Computed values

Calculations on CO2 (space group P42/mnm) (at 1.5 GPa) with PBEsol+D3 yield a volume of 12.4 Å³/atom. Measurements on CO2 (Pa-3) at ambient pressure find a volume of 14.82 Å³/atom (150 K, diffraction).
Calculations on Kr (space group Fm-3m) with MVS yield a theoretical band gap of 9.01 eV. As measured, Kr (solid, Fm-3m) has a band gap of 11.61 eV.
Calculations on ZrW<sub>2</sub>Se<sub>8</sub> (space group P-3m1, trigonal) with GFN1-xTB (tight binding) yield an elastic constant C33 of 25.91 GPa, an elastic constant C44 of 21.02 GPa and a Poisson's ratio (Hill average) of 0.273.
Calculations on OsBi<sub>6</sub>O<sub>12</sub> (space group R-3, rhombohedral) (under 4 GPa pressure) with DFT-r2SCAN yield a lattice constant a of 10.18 Å, a lattice constant c of 9.239 Å, a density of 9.830 g/cm³, a mean distance to the nearest neighbour of 2.094 Å, a shortest distance from Os to its first shell of neighbours of 1.938 Å and a longest distance from Os to its first shell of neighbours of 1.938 Å.
Calculations on Pr<sub>2</sub>Fe<sub>2</sub>O<sub>3</sub>Se<sub>2</sub> (space group I4/mmm, tetragonal) with HISS yield a largest spin moment on one atom of 3.312 μB.
Calculations on Sr4Ni3PdIn4 (space group Pm) (-1% biaxial strain in the (010) plane) with DFT-r2SCAN yield a longest distance from In to its first shell of neighbours of 2.866 Å and a strain normal to the (010) plane of 1.100 %.
With HSE12, we obtain for CoPtNi2 (space group I-4m2) a magnetic moment of 1.10 μB/atom.
Calculations on TiVGe<sub>4</sub> (space group F222, orthorhombic) (biaxial ε<sub>∥</sub> = +1.6%, (001) plane) with DFT-r2SCAN yield a longest distance from Ti to its first shell of neighbours of 2.886 Å and a strain normal to the (001) plane of -0.735 %.
With DFT (LDA), we obtain for ZrSnSe2Te2 (space group P-3m1) a density of states within about 0.2 eV of the Fermi level of 0.317 states/eV per atom.
With r2SCAN+D3(BJ), we obtain for C<sub>10</sub>H<sub>24</sub>Cu<sub>2</sub>N<sub>4</sub>O<sub>8</sub> (space group P-1, triclinic) (under 2 GPa pressure) (remark: not the ground state; doubtful: two programs disagree under rVV10) a lattice constant b of 8.006 Å and a lattice constant c of 7.944 Å.
Calculations on MgFeRh<sub>4</sub>Al<sub>2</sub> (space group P4/mmm, tetragonal) with DFT-HSE06 yield a bulk modulus of 193 GPa.
With DFT-PBEsol, we obtain for Y<sub>2</sub>ZnMnO<sub>6</sub> (space group C2/m, monoclinic) (AFM, alternating (001) planes) a volume of 10.9 Å³/atom.